DFT results

| Formula | Symmetry | Case | Functional | Remark | Result | experiment |
|---|---|---|---|---|---|---|
| monoclinic manganese phosphorus trisulfide (MnPS₃) | C2/m | +0.75% axial strain in the [010] direction | DFT (LDA) | - | maximum site-projected spin moment 4.334 μB | unstrained MnPS3 (C2/m): ordered moment 4.43 μB (for Mn, by neutron diffraction) |
| SnGe3Se2Te2 | Pm | - | rVV10 | - | average volume per atom 28.5 Å³ per atom | - |
| hexagonal Ni₃Pt₃ZrHf | P6₃/mmc | - | DFT-PBE | - | length of lattice vector a 5.566 Å; c-axis length 8.906 Å | - |
| rhombohedral HgK₄CS | R3m | - | hybrid DFT (HSE06) | - | calculated band-gap energy 0.85 eV | - |
| orthorhombic SnNi₃ | Pmmn | - | rSCAN | - | average volume per atom 12.5 Å³ per atom | SnNi3 (Fm-3m): volume 13.37 Å³/atom (diffraction) |
| cubic Ni₃CdO₄ | Pm3̄m | +1% axial strain in the [111] direction | CHGNet 0.3.0 (machine-learned potential) | - | E(ε) − E(0) 0.418 meV/atom; uniaxial stress σ (positive in tension) 1.317 GPa | - |
| stishovite (silicon dioxide) | - | +1.5% axial strain in the [100] direction | DFT-PBEsol | - | calculated smallest direct gap 5.254 eV | unstrained SiO2 (P42/mnm): optical gap 8.75 eV (single crystal, 290 K, optical absorption threshold) |
| tetragonal ordered CsCl₀.₅Br₀.₅ | P4/mmm | +2.4% equibiaxial strain in (001) | DFT (LDA) | - | E(ε) − E(0) 5.767 meV/atom; average in-plane normal stress (+ tensile, − compressive) 1.105 GPa | - |
| trigonal ZrSi₃O₈ | P3 | in the unit cell of TiSi₃O₈ | RPBE | - | calculated band-gap energy 5.34 eV | - |
| GeS | - | sheet | DFT-PBEsol | - | min. optical phonon freq. at Γ (imag. as negative) 81.28 cm-1 | - |
| tetragonal Al₅Ni₄Co | P4/mmm | -0.5% axial strain in the [100] direction | DFT-PBE | - | N(E) within ~0.2 eV of EF 0.476 states/eV per atom | - |
| tetragonal SnHgSeTe | P4/mmm | - | PET-MAD-S 1.6 (machine-learned potential) | - | single-crystal elastic constant C44 14.12 GPa | - |
| cubic NbAlPbLaO₆ | F4̄3m | - | PBE+rVV10L | - | N(E) within ~0.2 eV of EF 0.528 states/eV per atom | - |
| tetragonal GST124 (GeSb₂Te₄) | I4̄m2 | - | rev-vdW-DF2 | - | heat of formation 0.00 eV per atom | GeSb2Te4 (layered tetradymite-like, R-3m): formation enthalpy -79.14 kJ/mol (298 K, silver-saturated, extrapolated from 455-505 K, EMF of galvanic cells) |
| monoclinic In₃Sc₂YN₆ | Cm | - | MACE-MPA-0 (machine-learned potential) | without LO-TO splitting | highest-frequency Γ mode without LO–TO splitting 553 cm-1 | - |
| hexagonal stannic oxide (SnO₂) | P6₄22 | - | MACE-MPA-0 (machine-learned potential) | - | average volume per atom 23.0 Å³ per atom | SnO2 (P42/mnm): volume 11.91 Å³/atom (diffraction) |